1. trigonal ordered GaSe0.5S0.5 (P-3m1, trigonal), ultrathin sheet, 2 layers thick: PBE+D3(BJ) calculated minimum direct band gap 1.821 eV
2. monoclinic WMoS2Te2 (Cm, monoclinic), ultrathin sheet, 2 layers thick: HSE06@PBE calculated minimum direct band gap 1.645 eV
3. Ga2AlAs3 (I-4m2), (100) surface, 6.1 Å film: HSEsol calculated minimum direct band gap 1.377 eV
4. Ga2S3 (Imm2), (100) surface, 3.6 Å film: LDA calculated minimum direct band gap 2.722 eV; vs experimental value: bulk Ga2S3 (monoclinic, Cc): band gap 3.05 eV (single crystal, 300 K, thermoreflectance)
5. monoclinic ordered MgSe0.4Te0.6 (C2/m, monoclinic), (100) slab, 13.7 Å thin film: PBE0@PBE calculated minimum direct band gap 2.643 eV
6. monoclinic CdHfO3 (C2/m, monoclinic): LDA calculated minimum direct band gap 2.593 eV
7. alpha-SnSe: HSE06@PBE calculated minimum direct band gap 1.147 eV; vs experimental value: smallest direct gap 1.05 eV (orthorhombic layered Pmcn, 300 K, polarised white-light reflection/transmission)
8. monoclinic HfO2, (010) slab, 10.3 Å thin film: HSE06@PBE calculated minimum direct band gap 3.322 eV; vs experimental value: bulk HfO2 (monoclinic, P21/c): smallest direct gap 5.61 eV (powder, 300 K, diffuse reflectance)
9. AlSb, (110) slab, 4.4 Å thin film: HSE calculated minimum direct band gap 2.216 eV; vs experimental value: bulk AlSb (zincblende, F-43m): smallest direct gap 2.39 eV (at zone centre, extrapolated to 0 K)
10. monoclinic Cs2PdI2F4 (C2/m, monoclinic), (100) slab, 13.3 Å thin film: GGA-PBE calculated minimum direct band gap 0.758 eV
11. rhombohedral InGaPAs (R3m, rhombohedral), (11-20) slab, 4.1 Å thin film: HSE calculated minimum direct band gap 2.611 eV
12. 1T-HfSe2 (P-3m1, trigonal): LDA calculated minimum direct band gap 1.311 eV; vs experimental value: smallest direct gap 2.02 eV (1T, reflectivity)
13. cubic SrF2 (Fm-3m), (111) surface, 13.3 Å film: HSE06@PBE calculated minimum direct band gap 8.533 eV
14. rock-salt CaS (Fm-3m, cubic), (001) slab, 8.5 Å thin film: GGA-PBEsol calculated minimum direct band gap 2.361 eV; vs experimental value: bulk CaS (NaCl structure, Fm-3m): smallest direct gap 5.34 eV (2 K, at X)
15. YF3 (P-3m1), (10-10) surface, 13.6 Å film: GGA-PBEsol calculated minimum direct band gap 7.344 eV
16. rhombohedral PbCdSeTe (R3m, rhombohedral), (11-20) slab, 6.4 Å thin film: r²SCAN calculated minimum direct band gap 2.127 eV